Simulation summary

Task: estimate the DFT (PBEsol) result for SbAl₃BAs₅ [R3m, rhombohedral].
Answer: atomic volume 22.5 Å3/atom

Task: estimate the r2SCAN meta-GGA result for ordered AgInSe₁.₅S₀.₅ [Pm, monoclinic] (uniaxial [010] strain of +2%).
Answer: atomic volume 27.6 Å3/atom

Q: What does optB86b-vdW give for Pt₂Mo [I4/mmm, tetragonal]?
A: The atomic volume is 15.5 Å3/atom.
Experiment gives Pt2Mo (Immm) a volume of 14.77 Å³/atom (diffraction).

Task: estimate the BEEF-vdW result for In₃NiCo₂ [P4/mmm, tetragonal].
Answer: atomic volume 15.7 Å3/atom